We ran v2-sregTM on Ni₂LaP₂ (I4/mmm) (-1% isotropic strain within the (001) plane) and found that its electronic density of states near the Fermi level (within about 0.2 eV) is 0.587 states/eV per atom. We ran r2SCAN meta-GGA on Y2PdAg (P4/mmm) (+2% biaxial strain in the (110) plane, other dimensions held) and found that its electronic density of states near the Fermi level (within about 0.2 eV) is 0.741 states/eV per atom and its average of the two in-plane principal stresses (tension taken as positive) is 3.211 GPa. When PbAlTe₃ (P3̄1m) is calculated with r2SCAN+rVV10, the electronic density of states near the Fermi level (within about 0.2 eV) is 0.599 states/eV per atom. When Sr3Fe2O5 (Immm) is calculated with v2-sregTM, the electronic density of states near the Fermi level (within about 0.2 eV) is 0.270 states/eV per atom, the spin polarisation of the electronic states near the Fermi level is -68.98 % and the maximum local spin moment is 3.199 Bohr magnetons. Experimentally, Sr3Fe2O5 (Immm) has an ordered moment of 2.76 μB (for Fe, at 1.4 K, by neutron diffraction, on a powder). When Al₂MoTi (Imm2) is calculated with r2SCAN+D3(BJ)-ATM, the electronic density of states near the Fermi level (within about 0.2 eV) is 0.652 states/eV per atom and the Fermi-surface average of v_F is 2.800 10⁵ m/s. We ran r2SCAN+rVV10 on NiSe₂ (P3̄m1) (+2.4% biaxial strain parallel to (0001), zero out-of-plane strain) and found that its electronic density of states near the Fermi level (within about 0.2 eV) is 0.456 states/eV per atom, its Fermi-surface average of v_F is 4.685 10⁵ m/s, its E_strain is 14.80 meV per atom and its average of the two in-plane principal stresses (tension taken as positive) is 5.182 GPa. We ran r2SCAN meta-GGA on Ta₂PtS₃Se₃ (P3m1) and found that its electronic density of states near the Fermi level (within about 0.2 eV) is 0.428 states/eV per atom. When PtV₅ (Cmmm) is calculated with optB88-vdW, the electronic density of states near the Fermi level (within about 0.2 eV) is 0.775 states/eV per atom. We ran r2SCAN+rVV10 on ScAgSn2 (P4/mmm) and found that its electronic density of states near the Fermi level (within about 0.2 eV) is 0.454 states/eV per atom. When Tl₂AgAsTe₂ (I4̄m2) is calculated with r2SCAN+SOC, the electronic density of states near the Fermi level (within about 0.2 eV) is 0.087 states/eV per atom. When Nb2GaC MAX phase (P63/mmc) is calculated with rVV10, the electronic density of states near the Fermi level (within about 0.2 eV) is 0.459 states/eV per atom. When GaScMg (P6₃/mmc) is calculated with r2SCAN+D3(BJ)-ATM, the electronic density of states near the Fermi level (within about 0.2 eV) is 0.201 states/eV per atom. We ran MS2 on CaScNi2Al4 (Amm2) (on the lattice of YScNi2Al4) and found that its electronic density of states near the Fermi level (within about 0.2 eV) is 0.494 states/eV per atom. We ran r2SCAN+SOC on HgLiRbF₆ (P312) (remark: doubtful: a missing or small moment may come from starting with too little spin, or none) and found that its electronic density of states near the Fermi level (within about 0.2 eV) is 1.116 states/eV per atom. When Pt₄TeS₃ (Pm) is calculated with rVV10, the electronic density of states near the Fermi level (within about 0.2 eV) is 0.536 states/eV per atom, the Voigt–Reuss–Hill shear modulus is 14.96 GPa, the Young's modulus (Voigt–Reuss–Hill average) is 40.21 GPa and the isotropic Poisson ratio (VRH) is 0.344. When InCdLi₂ (F4̄3m) (at the lattice parameters of Li₂IrIn) is calculated with WC, the electronic density of states near the Fermi level (within about 0.2 eV) is 0.216 states/eV per atom and the Fermi-surface average of v_F is 11.97 10⁵ m/s. When MoS3 (Imma) is calculated with r2SCAN-L, the electronic density of states near the Fermi level (within about 0.2 eV) is 0.703 states/eV per atom. We ran r2SCAN meta-GGA on CoRhBaP₂ (I4̄m2) and found that its electronic density of states near the Fermi level (within about 0.2 eV) is 0.780 states/eV per atom. When Zr₂BaAs₂ (I4/mmm) is calculated with r2SCAN+SOC, the electronic density of states near the Fermi level (within about 0.2 eV) is 0.701 states/eV per atom. We ran SCAN+rVV10 on Zr3MoSi2Ge2 (Pmm2) and found that its electronic density of states near the Fermi level (within about 0.2 eV) is 0.514 states/eV per atom. When L12 NiPt₃ (Pm3̄m) (+6.75% shear, axes [110] and [001]) is calculated with r2SCAN+rVV10, the electronic density of states near the Fermi level (within about 0.2 eV) is 1.028 states/eV per atom, the Fermi-surface average of v_F is 3.542 10⁵ m/s, the spin polarisation of the electronic states near the Fermi level is -30.52 %, the maximum local spin moment is 1.015 Bohr magnetons and the shear stress is 7.090 GPa. When In₄N₃Sb (R3m) is calculated with r2SCAN meta-GGA, the electronic density of states near the Fermi level (within about 0.2 eV) is 0.175 states/eV per atom. When Ni3Sn-type Al₃La is calculated with HSE06 hybrid DFT (remark: doubtful), the electronic density of states near the Fermi level (within about 0.2 eV) is 0.250 states/eV per atom. When CuIrMo₃Ti₃ (R3) is calculated with DFT-LDA, the electronic density of states near the Fermi level (within about 0.2 eV) is 0.796 states/eV per atom.